Simulation summary

- (010) orthorhombic silver indium disulfide surface, 8.2 Å film: PW91 (remark: doubtful: it includes the strain energy of another functional's geometry) surface energy γ 0.32 J m⁻²
- TaNbN in P31m, neutral B interstitial, 27-atom cell: PBE largest displacement magnitude among host-lattice atoms 0.111 angstrom
- (10-10) trigonal In5GaN6 surface in P31m, 10.4 Å film: PBEsol surface energy γ 1.48 J m⁻²
- tetragonal CuSnO2 in P4mm, substitutional Ga impurity at the Cu site (GaCu), 12.5% Ga: rev-vdW-DF2 unit-cell edge length a 3.839 angstrom, unit-cell parameter c 4.362 angstrom, mean dopant-site bond length (CN = 4) 1.934 angstrom, ΔV/V (per-atom volumes) 0.606 %
- (100) monoclinic Fe2GaAs surface in P2_1, 4.5 Å film: LDA (remark: doubtful) workfunction 4.68 eV
- tetragonal ScAlN2 in P4/mmm: PBEsol ΔH_f -1.54 eV per atom
- monoclinic Zr2TiN3 in P2/m, substitutional Pb impurity at the Zr site (PbZr) (site 3 of 3), 1 in 8: PBE mean density of states in a window of roughly ±0.4 eV centred on E_F 0.375 states/eV per atom
- (11-20) trigonal In2AsP surface in P3m1, 8.4 Å film: PBEsol electron affinity 3.95 eV
- SiCO4 in C2221, B substituting for C, 1 in 4: RPBE M_tot per cell 0.969 μB, maximum atom-resolved spin moment 0.141 μB
- (001) monoclinic Ni3In2Sb2 surface in C2/m, 10.3 Å film: PBE surface energy γ 0.85 J m⁻²
- antimony(III) selenide (Sb2Se3), neutral Se vacancy (VSe) (3-fold site) in a sheet, 35-atom cell: PBEsol electron affinity 4.62 eV
- Ba2SrHf3O9 in Cmmm, N substituting for O (site 4 of 4), 1 in 18: PBE unit-cell edge length a 5.934 angstrom, unit-cell parameter b 17.75 angstrom, unit-cell parameter c 4.200 angstrom, mean dopant-site bond length (CN = 2) 2.161 angstrom, ΔV/V (per-atom volumes) 0.405 %
- LaCuSbO in P4/nmm, (101) surface, 7.6 Å film: SevenNet-0 (machine-learned potential) surface energy γ 0.44 J m⁻²
- orthorhombic platinum digermanide (PtGe2) in Pnnm, (100) face, 14.4 Å film: PBEsol average distance from each atom to its closest neighbor 2.470 angstrom, height difference between the highest and lowest nuclei in the film 13.56 angstrom, shortest interatomic distance d_min 2.441 angstrom
- orthorhombic LiO4Cl in Cmcm: HSE06@PBE theoretical band gap 7.96 eV
- hexagonal AgAl in P-6m2: PBEsol theoretical band gap 0.00 eV
- (111) cuprite dicopper oxide surface, 5.0 Å film: HSE06 electron affinity 4.07 eV; vs lab value: Cu2O (cuprite, Pn-3m): electron affinity 3.2 eV
- TaP in P-6m2, (11-20) surface, 13.1 Å film: PBE workfunction 4.20 eV
- (001) orthorhombic calcium dichloride surface in Pnnm, 6.2 Å film: PBEsol valence band maximum below the vacuum level 6.52 eV
- (010) orthorhombic Al2AsP surface in Pmc2_1, 6.8 Å film: PBE valence band maximum below the vacuum level 5.33 eV
- monoclinic GaAlN2 in Cm: PBE ΔH_f -0.93 eV per atom
- rhombohedral RbO3Cl in R3m, neutral Rb vacancy (VRb), 35-atom cell: PBEsol+D3(BJ) M_tot per cell 0.987 μB, maximum atom-resolved spin moment 0.048 μB
- vacancy-ordered double perovskite caesium hexachloroplumbate(IV), (111) face, 6.3 Å film: PBE surface energy γ 0.05 J m⁻²
- trigonal Ga2CO in P3m1: SevenNet-l3i5 (machine-learned potential) Hill shear modulus 53.50 GPa, E_Hill 141.6 GPa, elastic stiffness c11 240.1 GPa, elastic stiffness c12 136.2 GPa, elastic stiffness c13 79.52 GPa, elastic stiffness c33 171.2 GPa